DFT results

## Ni16GeP5 (P-1)
DFT (r2SCAN) results
energy of formation: -0.4 eV/atom

## W2B3 (tungsten boride) (Cmcm, No. 63)
DFT (r2SCAN) results
volume: 9 Å³/atom

## Sr3Mg4Si4 (strontium magnesium silicide) (Immm, No. 71), interstitial nitrogen (N(i))
DFT (r2SCAN) results
binding energy of one added N atom: 0.92 eV
volume that one added N atom takes up: 7.9 Å³
change of the cell's net moment with one N atom added: 0.74 μB

## Fe31Cu (Fm-3m)
DFT (r2SCAN) results
bulk modulus: 179 GPa

## Ag8Cd3HfGe4Te12Se4 (Cm, No. 8)
r²SCAN+rVV10 results
volume: 30 Å³/atom

## Bi2Mg4O9 (bismuth magnesium oxide) (P-3c1, No. 165)
a calculation of effective masses (r²SCAN on HSE06's structure, without spin-orbit coupling) results
mean hole mass: 4.38 mₑ
hole mass in the lightest direction: 2.52 mₑ
hole mass in the heaviest direction: 6.94 mₑ
density-of-states mass of the holes: 9.64 mₑ
holes' distance to the next band at their edge: 0.21 eV
holes' least distance to the next band, among the states near their edge: 0.00 eV

## ZnNi7Al16O32 (zinc nickel aluminum oxide) (Cm, No. 8)
r²SCAN+U results
bulk modulus: 209 GPa

## Sc4ZrO (scandium zirconium oxide) (C2/c, No. 15)
DFT (r2SCAN) results
elongation of the equilibrium shape: 1.09
flatness of the equilibrium shape: 1.021
share of the equilibrium shape on its main form of face: 26 %
mean surface energy of the equilibrium shape: 1.35 J/m²
formation energy of a 5 nm particle: -0.839 eV per atom
sphericity of the equilibrium shape: 0.95

## LiSc3Se4 (I4/mmm)
r²SCAN+rVV10 results
bulk modulus: 78 GPa

## CuSiO3 (Pmma, No. 51)
DFT (r2SCAN) results
volume: 12 Å³/atom
lab value: CuSiO3 (R-3): volume = 15.50 Å³/atom (diffraction)

## Bi2Sn5S8 (bismuth tin sulfide) (P-3m1, No. 164), (0001) surface plane
r²SCAN+rVV10 results
ionization energy: 5.3 eV

## zinc-blende ZnS (F-43m, No. 216), start: r²SCAN
GW (G0W0 from r²SCAN) results
calculated band gap: 3.7 eV
lab value: band gap = 3.7 eV (zinc blende)

## CaSnN2 (calcium tin nitride) (Pna21, No. 33)
derived from HSE06, and from the study of doping limits (r²SCAN, against HSE06's band edges) results
span between the two doping limits: 1.95 eV

## Cu3AsSeS3 (Cm)
hybrid DFT (HSE06) results
net moment: 0.0 μB/atom

## wolframite-type ScTaO4
r²SCAN+rVV10 results
density: 6.94 g/cm³
cohesive energy: 7.49 eV/atom

## BaSBr (Immm, No. 71)
hybrid DFT (HSE06) results
calculated least direct gap: 3.45 eV

## LaNiBiO (lanthanum nickel bismuth oxide) (P4/nmm, No. 129)
DFT-PBEsol results
density: 9.03 g/cm³
energy above competing phases: 100 meV/atom
states at Fermi level: 0.53 per eV per atom

## Cu2HgSnTe2S2 (P1, No. 1), (110) surface plane
r²SCAN+rVV10 results
remark: may be polar
surface energy: 0.5 J/m2

## intermetallic HfBeBi (Cmcm, No. 63)
r²SCAN+rVV10 results
bulk modulus: 53 GPa

## Zr4PdSi (zirconium palladium silicide) (P4/mcc, No. 124)
DFT (r2SCAN) results
net moment: 0.0 μB/atom

## CsCu3O2 (cesium copper oxide) (P-3m1, No. 164)
hybrid DFT (HSE06) results
volume: 23 Å³/atom
lab value: volume = 21.65 Å³/atom (diffraction)

## CdSiN2 (Pna21, No. 33), indium-for-cadmium substitution (In(Cd))
a hydrogen-like model (on r²SCAN's band mass) results
remark: a hydrogen-like estimate
defect's donor level by HSE06, below the conduction-band bottom: 0.04 eV
defect's deepest level by HSE06, from the nearer band edge: 0.04 eV

## Ba2Ta2O7 (Cmcm)
G0W0 from r²SCAN results
calculated band gap by G0W0: 4.93 eV

## NaCaYCdF8 (Pmmm)
hybrid DFT (HSE06) results
calculated least direct gap: 7.45 eV

## intermetallic Sc4RhIn3 (Im-3m, No. 229), (111) surface plane
DFT (r2SCAN) results
surface energy: 1.1 J/m2

## CsGdCdS3 (Cmcm)
hybrid DFT (HSE06) results
calculated band gap: 3.7 eV

## LiBiO2 (lithium bismuth oxide) (Ibam, No. 72), (010) surface plane
the study of adsorption in HSE06+D4 (starting from r²SCAN+rVV10's structures) results
adsorption energy of CO by HSE06+D4: -0.20 eV

## Ta2O5 (Pmmn)
DFT (r2SCAN) results
remark: no self-trapped carrier was found
electron self-trapping energy: 0.00 eV

## intermetallic Ti2Ni (Fd-3m, No. 227)
DFT (LDA) results
bulk modulus: 167 GPa

## perovskite BaZrS3 (Pnma), (001) surface
r²SCAN+rVV10 results
surface energy: 0.8 J/m2

## MnFe3Al2 (Cmmm)
DFT (r2SCAN) results
volume: 13 Å³/atom

## Pt5Ge (platinum germanide) (C2/m, No. 12), interstitial gallium (Ga(i))
DFT (r2SCAN) results
remark: with one Ge atom pushed out of its site, with the framework broken
binding energy of one added Ga atom: -0.50 eV